{"compound": "CdMgO6W2", "space_group": "Pmn21, No. 31", "method": "GGA-PBEsol", "longest distance from Mg to its first shell of neighbours [Å]": 2.434}
{"compound": "As4Ba2Co2OTi2", "space_group": "I4/mmm, No. 139", "system": "ε_biax = +2.4% in the (001) plane", "method": "GGA-PBE", "magnetic moment [μB per atom]": 0.1}
{"compound": "HfZrN2", "space_group": "P4/nmm", "system": "+2.4% shear strain between [100] and [001]", "method": "GGA-PBEsol", "mean distance to the nearest neighbour [Å]": 2.234, "shortest distance from Zr to its first shell of neighbours [Å]": 2.262, "longest distance from Zr to its first shell of neighbours [Å]": 2.301}
{"compound": "ordered Cd0.5Zn0.5S", "space_group": "P-4m2, No. 115", "method": "GGA-PBEsol", "calculated smallest direct gap [eV]": 1.371}
{"compound": "double hexagonal close-packed magnesium", "method": "GGA-PBEsol", "volume [Å³ per atom]": 23}
{"compound": "ZnTe", "space_group": "F-43m", "method": "r²SCAN", "volume [Å³ per atom]": 28, "expt.": "volume 28.22 Å³/atom (diffraction)"}
{"compound": "NiBNP", "space_group": "P-6m2", "method": "GGA-PBE", "density of states within about 0.2 eV of the Fermi level [states/eV per atom]": 0.528}
{"compound": "tin(IV) fluoride", "space_group": "I4/mmm, No. 139", "system": "ε_biax = -0.8% in the (001) plane", "method": "HSE06@PBE", "calculated smallest direct gap [eV]": 5.732}
{"compound": "ordered Al0.5Ga0.5Bi", "space_group": "P4/mmm, No. 123", "method": "PET-OMAD-S (machine-learned potential)", "bulk modulus [GPa]": 49}
{"compound": "BiTaO4", "space_group": "I41/amd", "method": "PW91", "energy relative to the Cmmm structure [meV/atom]": -33.78}
{"compound": "Cl6ScY", "space_group": "R3, No. 146", "method": "GW (G0W0 from PBE)", "calculated smallest direct gap [eV]": 7.152}
{"compound": "kyawthuite (BiSbO4)", "space_group": "C2/c", "system": "+2% biaxial strain in the (001) plane, other dimensions held", "method": "GGA-PBEsol", "lowest optical phonon at the zone centre (negative if imaginary) [cm⁻¹]": 46.22, "mean electronic relative permittivity": 5.617, "long-wavelength refractive index (mean over directions)": 2.370}
{"compound": "C3GeNb3Sn", "space_group": "Pmm2, No. 25", "method": "rSCAN", "density of states within about 0.2 eV of the Fermi level [states/eV per atom]": 0.375}
{"compound": "Si4Ti3V", "space_group": "Pmmm, No. 47", "method": "GGA-PBEsol", "density of states within about 0.2 eV of the Fermi level [states/eV per atom]": 0.629}
{"compound": "AlIn5N6", "space_group": "Cm, No. 8", "system": "at 7.5 GPa", "method": "GLLB-SC", "calculated band gap [eV]": 1.1}
{"compound": "LaOs3Si2", "space_group": "P6/mmm, No. 191", "method": "PET-OMat-S (machine-learned potential)", "bulk modulus [GPa]": 203}
{"compound": "Nb2O6SrTa", "space_group": "Amm2, No. 38", "method": "LDA", "formation energy [eV per atom]": -2.7}
{"compound": "Se4SnZr", "space_group": "P-3m1, No. 164", "method": "PBE+D3(BJ)", "volume [Å³ per atom]": 25}
{"compound": "Be3Hg2S4Se", "space_group": "R3m, No. 160", "method": "WC", "volume [Å³ per atom]": 19}
{"compound": "F6PtZn", "space_group": "R-3, No. 148", "method": "WC", "electron effective mass [electron masses]": 3.37}
{"compound": "AuCuF2", "space_group": "R3m", "system": "at 1.5 GPa", "method": "GGA-PBE", "density [g/cm³]": 9.032, "mean distance to the nearest neighbour [Å]": 2.056, "mean distance from the F site to its first shell of neighbours [Å]": 2.123}
{"compound": "AgLiNb2O6", "space_group": "R3, No. 146", "method": "MACE-MPA-0+D3(BJ) (machine-learned potential)", "volume [Å³ per atom]": 12}
{"compound": "iron telluride", "system": "ultrathin sheet", "method": "WC", "work function [eV]": 4.3}
{"compound": "nickel", "method": "GGA-PBEsol", "elastic Debye temperature [K]": 525.2, "expt.": "Debye temperature 440 K (calorimetric)"}